Simulation summary

When trigonal PdPt3S8 in P-3m1, No. 164 is calculated with r2SCAN+rVV10 (remark: doubtful: it includes the strain energy of another functional's geometry), the formation energy is -0.47 eV/atom.
When BeAg2I3Br in Cm is calculated with GFN1-xTB (tight binding), the volume is 34.3 Å³/atom.
When orthorhombic RuSi (ruthenium monosilicide) in Pnma, No. 62 (in the NiSi lattice) is calculated with WC, the density of states within about 0.2 eV of the Fermi level is 0.653 states/eV per atom.
We ran DFT (r2SCAN) on rhombohedral ordered Cd0.6Zn0.4S0.8Te0.2 in R3m, No. 160 and found that its lattice constant a is 4.121 Å, its lattice constant c is 50.56 Å, its density is 4.851 g/cm³ and its mean distance to the nearest neighbour is 2.457 Å.
When AuRhIn2 in P4/mmm (on the lattice of IrRhIn2) is calculated with DFT-PBEsol, the resistivity times mean free path, ρλ (in the basal plane) is 9.066 10⁻¹⁶ Ω m² and the resistivity times mean free path, ρλ (along c) is 11.98 10⁻¹⁶ Ω m².
We ran DFT (r2SCAN) on orthorhombic ordered GaP0.2As0.2Sb0.6 in Imm2, No. 44 (remark: without LO-TO splitting) and found that its highest zone-center phonon frequency is 326 cm-1.
We ran PBEsol+SOC on rhombohedral NiPt in R-3m, No. 166 ((10-10) biaxial strain, ε = +2.25%) and found that its density of states within about 0.2 eV of the Fermi level is 1.576 states/eV per atom, its largest spin moment on one atom is 0.760 μB and its largest orbital moment on one atom, in size is 0.068 μB. In the lab, unstrained Ni0.5Pt0.5 (alloy, Fm-3m) shows an ordered moment of 0.28 μB (for Ni, magnetic diffuse neutron scattering).
We ran hybrid DFT (HSE06) on Ru2AlP in P4/mmm (remark: doubtful: it includes the strain energy of another functional's geometry) and found that its formation energy is -0.76 eV/atom.
When Li6S2Se in I4/mmm is calculated with PET-OMat-S (machine-learned potential) (remark: without LO-TO splitting), the highest zone-center phonon frequency is 467 cm-1.
When B3 beryllium monosulfide (under uniaxial strain of +1% in the [110] direction) is calculated with r2SCAN+D3(BJ), the energy relative to the unstrained cell is 0.715 meV/atom and the uniaxial stress, positive in tension is 1.738 GPa.
When L12 Pt3Mg is calculated with DFT (r2SCAN), the density is 16.69 g/cm³, the mean distance to the nearest neighbour is 2.778 Å, the lattice constant a is 3.929 Å and the mean distance from the Mg site to its 12 nearest neighbours is 2.778 Å. Experiment gives Pt3Mg (Pm-3m) a = 3.906 Å (Cu3Au type).
When pyroxene-type BiGaO3 ((010) biaxial strain, ε∥ = +1.5%, ε⊥ = 0) is calculated with DFT-PBEsol, the energy relative to the unstrained cell is 3.468 meV/atom and the mean in-plane stress, positive in tension is 2.591 GPa.
We ran hybrid DFT (HSE06) on cubic TaCuCo4 in F-43m, No. 216 and found that its formation energy is -0.02 eV/atom.
We ran hybrid DFT (HSE06) on monoclinic K2Cd2OSe2 in C2/m, No. 12 and found that its highest zone-centre vibration of the computed cell is 579.1 cm⁻¹.
We ran DFT (r2SCAN) on trigonal Zn6S4SeTe in P3m1, No. 156 and found that its formation energy is -0.85 eV/atom.
When orthorhombic WRh in Pmma, No. 51 is calculated with r2SCAN+SOC, the calculated band gap is 0.00 eV. Experiment gives WRh (phase not stated) a band gap of 0 eV (a metal, no gap).
We ran DFT (LDA) on tetragonal MnRuAl in P4/nmm, No. 129 and found that its formation energy is -0.30 eV/atom.
We ran DFT-PBEsol on Zr6InGa in Pm-3 (remark: without LO-TO splitting) and found that its highest zone-center phonon frequency is 242 cm-1.
We ran EAM (force field) on tetragonal Au4Cu in I4/mmm, No. 139 and found that its volume is 16.0 Å³/atom.
When Ca4BiTe2Br in I4/mmm is calculated with GAM (remark: doubtful), the mean electron effective mass is 0.39 m_e.
We ran hybrid DFT (HSE06) on CoRh2In in Fm-3m and found that its bulk modulus is 174 GPa.
When FeRh4 in I4/m is calculated with PET-OMat-S (machine-learned potential) (remark: not the ground state), the volume is 13.3 Å³/atom.
When orthorhombic ordered Ta1.5Nb0.5Rh2In in Amm2, No. 38 ((010) biaxial strain, ε = +1.6%) is calculated with hybrid DFT (HSE06), the density of states within about 0.2 eV of the Fermi level is 0.396 states/eV per atom, the energy relative to the unstrained cell is 7.334 meV/atom and the mean in-plane stress, positive in tension is 4.199 GPa.
When monoclinic Ba2Bi2O2Te3 in C2/m, No. 12 is calculated with DFT (r2SCAN), the hole mass (harmonic mean over directions) is 0.338 m_e.
We ran DFT (r2SCAN) on monoclinic NaSr2LaSe4 in P2/m, No. 10 ((001) biaxial strain, ε∥ = -1.5%, ε⊥ = 0) and found that its lowest optical phonon at the zone centre (negative if imaginary) is 64.62 cm⁻¹, its mean electronic relative permittivity is 5.179 and its long-wavelength refractive index (mean over directions) is 2.276.
When α-Bi2SeO5 in Aem2, No. 39 (under uniaxial strain of -0.8% in the [001] direction) is calculated with HSE12+SOC, the calculated band gap is 4.07 eV.
When hexagonal TiNbC2 in P-6m2, No. 187 is calculated with DFT (r2SCAN) (remark: without LO-TO splitting), the highest zone-center phonon frequency is 658 cm-1.
We ran DFT (LDA) on CuO in P42/mmc (-1.2% uniaxial strain along [001]) and found that its calculated band gap is 0.00 eV.
We ran r2SCAN+rVV10 on cubic MnRuNiAl in F-43m, No. 216 and found that its volume is 12.6 Å³/atom.
We ran HSE06+D3 on monoclinic ordered YBr2I0.5Cl0.5 in Cm, No. 8 and found that its volume is 37.2 Å³/atom.
We ran hybrid DFT (HSE06) on hexagonal Ta3IrGa5 in P-62m, No. 189 and found that its density of states within about 0.2 eV of the Fermi level is 0.486 states/eV per atom.
When monoclinic BaSnS3 in C2/m, No. 12 is calculated with rev-vdW-DF2, the formation energy is -1.20 eV/atom.